Formula, Space group, System, Functional, Remark, Result, experimental value
In3PAsSb, No. 44, -, DFT (LDA), -, computed bandgap 0.00 eV, -
MoS2, -, atomically thin sheet, vdW-DF-cx, -, computed bandgap 1.80 eV, -
C15 HfV2, No. 227, -, DFT-r2SCAN, -, mean density of states in a window of roughly ±0.4 eV centred on EF 2.154 states/eV per atom, -
zinc-blende GaP, F-43m, -, LAK, -, mean atomic volume 21.0 Å³ per atom, volume = 20.24 Å³/atom (diffraction)
Na6ZnSn2, No. 12, -, DFT-PBE, -, mean atomic volume 28.8 Å³ per atom, "volume = 28.26 Å³/atom (293 K, diffraction)"
MoSeTe, No. 187, -, MACE-MPA-0+D3(BJ) (machine-learned potential), -, stiffness matrix element C44 12.08 GPa; highest zone-center phonon frequency of the computed cell 315.5 cm-1; polycrystalline Poisson's ratio ν (Hill average) 0.269, -
PbSe, -, "atomically thin sheet, two layers, turned 180°, Pb over Pb", rVV10, doubtful, EA 5.80 eV, -
SbBiSeTe2, -, "sheet, two layers, parallel, Te over Se", PBE+D3, -, computed Eg (direct) 0.524 eV, -
wurtzite ZnO, No. 186, -, DFT-PBE, -, hole eff. mass (directional harmonic avg.) 0.403 m0, hole mass = 0.59 m_e (overall value)
WSSe, -, "atomically thin sheet, two layers, parallel, S over Se", LAK, doubtful, valence band maximum below the vacuum level 4.41 eV, -
TiNbCuRuAl4, No. 115, 2 + 2 superlattice, DFT-PBEsol, -, mean atomic volume 14.8 Å³ per atom, -
In2GaSb3, P3m1, -, DFT-r2SCAN, -, computed bandgap 0.00 eV, -
La3Lu, No. 44, -, r²SCAN+SOC, -, mean density of states in a window of roughly ±0.4 eV centred on EF 1.531 states/eV per atom, -
CdZnSSe, No. 156, -, DFT-PBEsol, -, hole eff. mass (directional harmonic avg.) 0.268 m0, -
CrPCl, -, "sheet, two layers, turned 180°, P over P", vdW-DF-C09, doubtful: the gap is so narrow that the bands may be crossed or inverted, computed bandgap 0.03 eV, -
zinc-blende AlAs, -, -, DFT-PBEsol, -, empirically estimated Vickers hardness 5.842 GPa; polycrystalline longitudinal elastic wave velocity vl 5.773 km/s; transverse wave speed cT in a polycrystalline solid 3.275 km/s; ΘD (elastic) 378.7 K, "microindentation hardness = 5 GPa (sphalerite, 50 g load), longitudinal speed of sound = 5.7 km/s (approximate, derived from GaAs/AlAs superlattice line frequencies with elastic model, along growth axis, Raman folded acoustic phonons), Debye temperature = 417 K (sphalerite)"
Zr2GeSiS2, No. 115, -, PET-OMat-S (machine-learned potential), -, mean atomic volume 17.5 Å³ per atom, -
Cd2MgZnO4, No. 115, 1 + 1 superlattice, mBJ, -, hole eff. mass (directional harmonic avg.) 1.118 m0, -
chalcopyrite AgAlS2, -, -, DFT-HSE06, -, computed bandgap 3.13 eV, "band gap = 3.13 eV (single crystal, room-temperature gap)"
YRhAs, I41md, -, LAK, -, computed bandgap 0.00 eV, -
ordered Hg0.5Zn0.5S, No. 186, -, DFT-PBEsol, -, lattice parameter a 3.949 Å; length of lattice vector c 13.15 Å; ρ 6.171 g/cm^3; average nearest-neighbour interatomic distance 2.378 Å; average distance from Zn to its 4 nearest neighbors 2.365 Å, -
CsNaTe, No. 129, -, PBE+D3(BJ), -, one-third of the trace of the high-frequency dielectric tensor 4.399; n∞ (orientational average) 2.098, -
HfTiTa2N4, P2/m, -, DFT-PBEsol, -, E_f -1.54 eV/atom, -
ordered GaTe0.5Se0.5, -, atomically thin sheet, PBE+D3, doubtful, EA 3.58 eV, -